## Pb2ZrTiO6 (I4/m)
DFT-r2SCAN results
formation energy: -2.6 eV/atom

## hexagonal caesium magnesium chloride, -4.5% biaxial strain in (0001), no Poisson relaxation
PET-OMAD-S (machine-learned potential) results
remark: without LO-TO splitting
highest zone-center phonon frequency: 392 cm-1

## Cu₄Hf₃Ge₂ (P6̄2m, no. 189)
DFT (LDA) results
volume: 15 Å³/atom

## ScIn2AlO6 (R3)
SevenNet-l3i5 (machine-learned potential) results
bulk modulus: 169 GPa

## PtFeGe₂ (P2₁, no. 4), -1.2% equibiaxial strain in (001)
DFT-r2SCAN results
theoretical band gap: 0.0 eV

## MnS2 (Pnnm), -0.75% uniaxial strain along [100]
DFT-r2SCAN results
theoretical band gap: 0.0 eV
expt.: unstrained MnS2 (Pa-3): band gap 2.0 eV (approximate value quoted from Zhou et al.)

## HgCdSSe (P3m1, no. 156), +2% biaxial strain in (0001), no Poisson relaxation
Stillinger-Weber (force field) results
energy relative to the unstrained cell: 8.623 meV/atom
mean in-plane stress, positive in tension: 2.521 GPa

## Cd2Mn2SeTe3 (P3m1), +1% uniaxial strain along [1-100]
DFT-PBE results
lattice constant a: 4.183 Å
lattice constant c: 13.64 Å
density: 6.447 g/cm³
mean distance to the nearest neighbour: 2.887 Å
shortest distance from Mn to its first shell of neighbours: 2.773 Å
longest distance from Mn to its first shell of neighbours: 3.505 Å

## hexagonal molybdenum monophosphide
WC results
theoretical band gap: 0.0 eV
expt.: band gap 0 eV (a metal, no gap)

## AgNiZn (P-62m)
SevenNet-0 (machine-learned potential) results
elastic constant C44: 35.78 GPa
Poisson's ratio (Hill average): 0.426
longitudinal speed of sound in a polycrystal: 3.946 km/s
transverse speed of sound in a polycrystal: 1.415 km/s
elastic Debye temperature: 196.3 K

## titanium aluminium carbide 312 MAX phase
MACE-MPA-0 (machine-learned potential) results
elastic constant C44: 91.40 GPa
Poisson's ratio (Hill average): 0.203
longitudinal speed of sound in a polycrystal: 8.111 km/s
transverse speed of sound in a polycrystal: 4.948 km/s
elastic Debye temperature: 697.4 K
expt.: Poisson's ratio 0.2, longitudinal speed of sound 8880 m/s (312 MAX phase), transverse speed of sound 5440 m/s (312 MAX phase), Debye temperature 758 K (polycrystal, from elastic constants, ultrasonic pulse-echo)

## AlNO4 (P21)
DFT-PBEsol results
density: 2.618 g/cm³
mean distance to the nearest neighbour: 1.431 Å
lattice constant a: 4.442 Å
lattice constant b: 7.626 Å
lattice constant c: 4.503 Å
β of the conventional cell: 119.2 °